{"formula": "Ru7Rh2Ni", "sg": "P3m1", "case": "-3% biaxial strain in the (0001) plane", "xc": "DFT-HSE06", "density of states within about 0.2 eV of the Fermi level [states/eV per atom]": 0.663, "energy relative to the unstrained cell [meV/atom]": 54.80, "mean in-plane stress, positive in tension [GPa]": -24.25}
{"formula": "Fe3In2Si4", "sg": "#63", "xc": "DFT-HSE06", "density of states within about 0.4 eV of the Fermi level [states/eV per atom]": 0.163}
{"formula": "Cs3Rb2CuBiSb", "sg": "#160", "case": "at p = 2 GPa", "xc": "DFT-HSE06", "mean electron effective mass [electron masses]": 0.19}
{"formula": "tetragonal zircon bismuth vanadate", "xc": "DFT-r2SCAN", "volume [Å³ per atom]": 14.4, "measured": "volume 14.63 Å³/atom (diffraction)"}